compound & symmetry & system & functional & remark & result & observed \\
\hline
Sc3AlN4 & R-3m & (11-20) surface, 6.2 Å film & PET-MAD-S 1.6 (machine-learned potential) & - & E$_{surf}$ 2.68 J m⁻² & - \\
PbZnSeTe & R3m, rhombohedral & two-dimensional (2D) nanosheet, 4 layers & PET-MAD-S 1.6+D3(BJ) (machine-learned potential) & - & cleaving energy 0.28 J m⁻² & - \\
rock-salt HfN & Fm-3m & (001) surface, 11.3 Å film & GGA-PBE & - & avg. NN distance r$_{NN}$ 2.234 angstrom; extent of the slab's atomic coordinates along the surface normal 9.277 angstrom; shortest interatomic distance d$_{min}$ 2.174 angstrom & - \\
KCd$_{4}$P$_{3}$ (potassium cadmium phosphide) & R-3m, rhombohedral & neutral $\mathrm{V_{P}}$ (4-fold site), under -3% of biaxial strain in the (0001) plane, 32-atom cell, from the pure elements & PET-OMat-S+D3(BJ) (machine-learned potential) & - & E$_{f}$ 0.97 eV & - \\
1T-SnSe$_{2}$ & P-3m1, trigonal & two-dimensional (2D) nanosheet, 1 layer & WC & - & calculated direct band gap 1.063 eV & bulk SnSe2 (CdI2 type (C6), P-3m1): smallest direct gap = 1.62 eV (direct transition, optical absorption) \\
rhombohedral MoS$_{2}$ & - & two-dimensional (2D) nanosheet, 2 layers & HSE06@PBE & doubtful & valence band maximum below the vacuum level 5.53 eV & MoS2 (2H monolayer, P63/mmc): ionisation energy = 6.02 eV (monolayer, UPS) \\
GaS (gallium sulfide) & R-3m, rhombohedral & - & r2SCAN+rVV10 & - & calculated direct band gap 1.867 eV & GaS (3-layer polytype, R-3m): band gap = 2.55 eV (film, room-temperature photoluminescence) \\
rhombohedral Li2CdSiGe2 (11-20) & R3m & 4.3 Å film & GGA-PBE & - & avg. NN distance r$_{NN}$ 2.543 angstrom; extent of the slab's atomic coordinates along the surface normal 2.953 angstrom; shortest interatomic distance d$_{min}$ 2.389 angstrom & - \\